Computed values

[hybrid DFT (HSE06)] cubic CrSr2SbO6: calculated minimum vertical gap between the valence and conduction bands = 3.19 eV, calculated band gap with SOC = 3.19 eV
[hybrid DFT (HSE06)] CaTl2Cl3F in Immm, No. 71: calculated minimum vertical gap between the valence and conduction bands = 4.03 eV, calculated band gap with SOC = 3.71 eV, calculated minimum direct band gap with spin-orbit coupling = 3.78 eV
[hybrid DFT (HSE06)] Al2GaN3 in Cm, No. 8: calculated minimum vertical gap between the valence and conduction bands = 4.69 eV, calculated band gap with SOC = 4.68 eV [expt.: Al2GaN3 (alloy, P63mc): band gap 4.87 eV (film, optical transmittance and reflectance)]
[hybrid DFT (HSE06)] alpha-bismuth monobromide: calculated minimum vertical gap between the valence and conduction bands = 1.01 eV, calculated band gap with SOC = 0.00 eV [expt.: band gap 0.22 eV (infrared absorption at room temperature), band gap 0.26 eV (4.2 K, scanning tunnelling spectroscopy away from step edges)]
[hybrid DFT (HSE06)] CsRb2CrO4 in I-42m: calculated minimum vertical gap between the valence and conduction bands = 2.57 eV
[hybrid DFT (HSE06)] TiSc3Rb3S8 in R-3m, No. 166: calculated minimum vertical gap between the valence and conduction bands = 1.96 eV, calculated band gap with SOC = 1.93 eV
[hybrid DFT (HSE06)] Au3K2RbSb2 in R-3m, No. 166: calculated minimum vertical gap between the valence and conduction bands = 1.48 eV, calculated band gap with SOC = 1.16 eV, calculated minimum direct band gap with spin-orbit coupling = 1.16 eV
[hybrid DFT (HSE06)] TiZrEuSrO6 in F-43m, No. 216: calculated minimum vertical gap between the valence and conduction bands = 1.49 eV
[hybrid DFT (HSE06)] NaK3Se4 in Immm, No. 71: calculated minimum vertical gap between the valence and conduction bands = 1.74 eV, calculated band gap with SOC = 1.25 eV
[r2SCAN+U] CoFeAlO4 in P41: calculated minimum vertical gap between the valence and conduction bands = 1.85 eV
[hybrid DFT (HSE06)] Cs5IBr4 in I4/mmm, No. 139: calculated minimum vertical gap between the valence and conduction bands = 4.97 eV, calculated band gap with SOC = 4.62 eV, calculated minimum direct band gap with spin-orbit coupling = 4.62 eV
[hybrid DFT (HSE06)] C12H12Dy2N2O16 in P-1 (remark: 4f levels left out): calculated minimum vertical gap between the valence and conduction bands = 4.87 eV
[hybrid DFT (HSE06)] Sn2TiCa2O8 in C2/m, No. 12: calculated minimum vertical gap between the valence and conduction bands = 4.43 eV, calculated band gap with SOC = 4.19 eV, calculated minimum direct band gap with spin-orbit coupling = 4.43 eV
[hybrid DFT (HSE06)] HgKF2 in Pm, No. 6: calculated minimum vertical gap between the valence and conduction bands = 4.58 eV, calculated band gap with SOC = 3.56 eV, calculated minimum direct band gap with spin-orbit coupling = 4.60 eV
[hybrid DFT (HSE06)] MgNa3K3Cl8 in R-3m, No. 166: calculated minimum vertical gap between the valence and conduction bands = 6.47 eV, calculated band gap with SOC = 6.43 eV
[r2SCAN+rVV10] BeNa2Br4 in Pnma, No. 62: calculated minimum vertical gap between the valence and conduction bands = 5.31 eV
[r2SCAN+rVV10] Tl2LiCsCl8 in R32, No. 155: calculated minimum vertical gap between the valence and conduction bands = 2.64 eV, calculated band gap with SOC = 2.57 eV
[hybrid DFT (HSE06)] CsBCl3 in Pnnm: calculated minimum vertical gap between the valence and conduction bands = 6.27 eV, calculated band gap with SOC = 6.19 eV
[hybrid DFT (HSE06)] InBa2SbTe5 in Cmc21, No. 36: calculated minimum vertical gap between the valence and conduction bands = 1.51 eV, calculated band gap with SOC = 1.09 eV, calculated minimum direct band gap with spin-orbit coupling = 1.33 eV
[hybrid DFT (HSE06)] C12H10I3N2Sb in P-1, No. 2: calculated minimum vertical gap between the valence and conduction bands = 2.34 eV, calculated band gap with SOC = 2.17 eV, calculated minimum direct band gap with spin-orbit coupling = 2.22 eV
[DFT (r2SCAN)] Li3FeCuH6 in R-3m: calculated minimum vertical gap between the valence and conduction bands = 1.94 eV
[hybrid DFT (HSE06)] Cd2PbNaCl8 in P2/m, No. 10: calculated minimum vertical gap between the valence and conduction bands = 1.36 eV
[hybrid DFT (HSE06)] CoKO2 in I-42d, No. 122: calculated minimum vertical gap between the valence and conduction bands = 2.78 eV
[hybrid DFT (HSE06)] Ca3Fe2O5Cl2 in I4/mmm: calculated minimum vertical gap between the valence and conduction bands = 3.72 eV [expt.: band gap 2.08 eV (ellipsometry)]
[hybrid DFT (HSE06)] WCs2Br2Cl4 in I4/mmm, No. 139: calculated minimum vertical gap between the valence and conduction bands = 1.40 eV
[hybrid DFT (HSE06)] Li3CmS3 in R-3: calculated minimum vertical gap between the valence and conduction bands = 4.22 eV, calculated band gap with SOC = 3.61 eV
[hybrid DFT (HSE06)] PuRbCsO3 in C2/c, No. 15: calculated minimum vertical gap between the valence and conduction bands = 2.95 eV
[hybrid DFT (HSE06)] natisite-type lithium titanium silicate: calculated minimum vertical gap between the valence and conduction bands = 5.59 eV, calculated band gap with SOC = 5.25 eV
[hybrid DFT (HSE06)] CdNa2OTe in P4/mmm, No. 123: calculated minimum vertical gap between the valence and conduction bands = 0.53 eV, calculated band gap with SOC = 0.43 eV, calculated minimum direct band gap with spin-orbit coupling = 0.49 eV
[r2SCAN+rVV10] C19H12F4I2O2S in P-1, No. 2: calculated minimum vertical gap between the valence and conduction bands = 3.14 eV, calculated band gap with SOC = 3.09 eV
[hybrid DFT (HSE06)] VBaF5 in C2/c, No. 15: calculated minimum vertical gap between the valence and conduction bands = 3.68 eV
[hybrid DFT (HSE06)] Ba4AsNI2 in P2/m, No. 10: calculated minimum vertical gap between the valence and conduction bands = 1.61 eV, calculated band gap with SOC = 1.58 eV, calculated minimum direct band gap with spin-orbit coupling = 1.58 eV